Crystal & Symmetry & System & Functional & Result & experiment \\
\hline
InF$_{3}$ & Pm$\bar{3}$m & - & r2SCAN & magnetization M 0.00 μB per atom & - \\
VO(OH)$_{2}$ & Amm2 & - & r2SCAN+D4 & formation energy -1.86 eV atom⁻¹ & - \\
Cs$_{2}$Zn$_{10}$P$_{3}$I$_{13}$ & Cm & - & r2SCAN+rVV10 & magnetization M 0.00 μB per atom & - \\
CaAu & Cmcm & - & r2SCAN & volume per atom 25.1 Å³ per atom & - \\
LiAl(SO$_{4}$)$_{2}$ & C2/m & window: 50 130 & r2SCAN & frequency of the most intense IR-active phonon from 50 to 130 cm⁻¹ 110 cm⁻¹; integrated molar absorption coefficient of the strongest IR line from 50 to 130 cm⁻¹ 340 km/mol per formula unit; total IR intensity per unit volume between 50 and 130 cm⁻¹ 4.31 km/mol per Å³; strength of the most intense infrared absorption line from 50 to 130 cm⁻¹, normalised to the whole-spectrum total 4 %; ω$_{max}$(Γ) without LO-TO splitting 1327 cm⁻¹ & - \\
Ba$_{3}$W$_{2}$O$_{9}$ & R$\bar{3}$c & - & PBEsol & magnetization M 0.00 μB per atom & - \\
GeIr2Se3 & R-3 & no spin & r2SCAN+rVV10 & volumetric mass density 10.74 g cm⁻³; cohesive energy of the solid 4.86 eV atom⁻¹; Fermi-level density of states 0.339 per eV per atom & - \\
ZnNbVO$_{6}$ & Cm & - & r2SCAN & calculated energy gap 2.59 eV & - \\
CaNiSi3 & I4mm & - & PBEsol, harmonic & minimum PBEsol ω$_{opt}$ at Γ (< 0 if imaginary) 150 cm⁻¹; ω$_{max}$(Γ) (PBEsol, no NAC) 385 cm⁻¹; lowest cell-doubling zone-boundary phonon frequency from PBEsol (imaginary frequencies given as negative) 111 cm⁻¹; PBEsol minimum phonon frequency ω$_{min}$ (negative if imaginary, otherwise set to 0) 0 cm⁻¹; maximum lattice vibrational frequency at the PBEsol level 393 cm⁻¹; mean vibrational frequency calculated with the PBEsol functional 241 cm⁻¹ & - \\
YSnSi & Cmcm & - & PBEsol & line resistivity at 8 nm linewidth and 300 K (square cross-section) 20.5 μΩ-cm & - \\
Pr$_{2}$ScRhO$_{6}$ & Pmc2$_{1}$ & - & r2SCAN & volume per atom 12.8 Å³ per atom & - \\
Sn$_{2}$SI$_{2}$ & C2/m & - & r2SCAN+rVV10 & volume per atom 38.5 Å³ per atom & Sn2SI2 (Pnma): volume 32.63 Å³/atom (diffraction) \\
NaHS & R3m & - & r2SCAN+rVV10 & orientation-averaged dn/dp 17.82 10⁻³ per GPa; largest stress-optical coefficient 58.8 per TPa; max. AOFM for longitudinal acoustic waves 9.65 10⁻¹⁵ s³/kg; max. Brillouin FOM (n⁷p²/ρv) 350.3 10⁻⁹ m² s/kg & - \\
K2Ag3Cl & P321 & - & r2SCAN, for the best-conducting or the mean polarisation & photon energy at which the imaginary part of the interband dielectric function reaches 1 (highest-conductivity polarization or polarization average) 0.48 eV; energy of the first plasmon for the polarisation of highest conductivity or averaged over polarisations 3.26 eV & - \\
Pb$_{2}$BrF$_{3}$ & C2/m & - & HSE06 & calculated direct band gap 4.63 eV & - \\
Hf$_{3}$Pd$_{2}$ & I4/mmm & - & r2SCAN & volumetric mass density 13.12 g cm⁻³; formation energy with respect to competing phases 51 meV/atom; cohesive energy of the solid 5.99 eV atom⁻¹; Fermi-level density of states 0.96 per eV per atom & - \\